Simulation summary

K2MgGeO4 in I-4; r2SCAN+D3(BJ) (remark: without LO-TO splitting); highest optical phonon frequency at Γ 797 cm^-1
Ta2NbWRu2 in Cmmm, +1.5% uniaxial strain along [001]; r2SCAN-L; D(E) averaged from about 0.2 eV below to about 0.2 eV above EF 0.675 states/eV per atom
barium monosilicide in Pnma; r2SCAN; calculated band gap Eg 0.0 eV
tellurium(IV) oxide in C2, under biaxial strain of +3% in the (100) plane; r2SCAN (remark: without LO-TO splitting); highest optical phonon frequency at Γ 769 cm^-1 [lab value: unstrained TeO2 (alpha-TeO2 tetragonal, P41212): highest zone-centre phonon 784 cm⁻¹ (single crystal, polarized Raman)]
Ta2Pd in Fmmm; HSE06; lowest optical-branch frequency at the BZ center (negative for an imaginary mode) 83.29 cm^-1
L12 CrPd3; rSCAN (remark: not the ground state); D(E) averaged from about 0.2 eV below to about 0.2 eV above EF 1.427 states/eV per atom; average Fermi velocity 2.549 10⁵ m/s; spin polarization near the Fermi level 53.76 %; largest atomic spin magnetic moment 3.447 μ_B
Sc6Tl2InS3 in C2/m; PBEsol; θD^el 330.5 K
CsKHgTe in F-43m; PET-OMat-S (machine-learned potential); Hill-averaged shear modulus GH 5.32 GPa; polycrystalline Young's modulus (Hill) 13.87 GPa; second-order elastic constant C11 19.28 GPa; second-order elastic constant C12 8.02 GPa; second-order elastic constant C44 5.12 GPa; Hill-averaged Poisson ratio 0.304
Zr4AlN3 in Pm-3m; r2SCAN; D(E) averaged from about 0.2 eV below to about 0.2 eV above EF 0.352 states/eV per atom
RuPdSi2 in P4/mmm; HSE06; calculated band gap Eg 0.0 eV
Mg2HgZnTe4 in P3m1; PBEsol+D3(BJ); average volume per atom 31 Å3/atom
Ca2Pt3Rh in R-3m; HSE06; lowest optical-branch frequency at the BZ center (negative for an imaginary mode) 76.54 cm^-1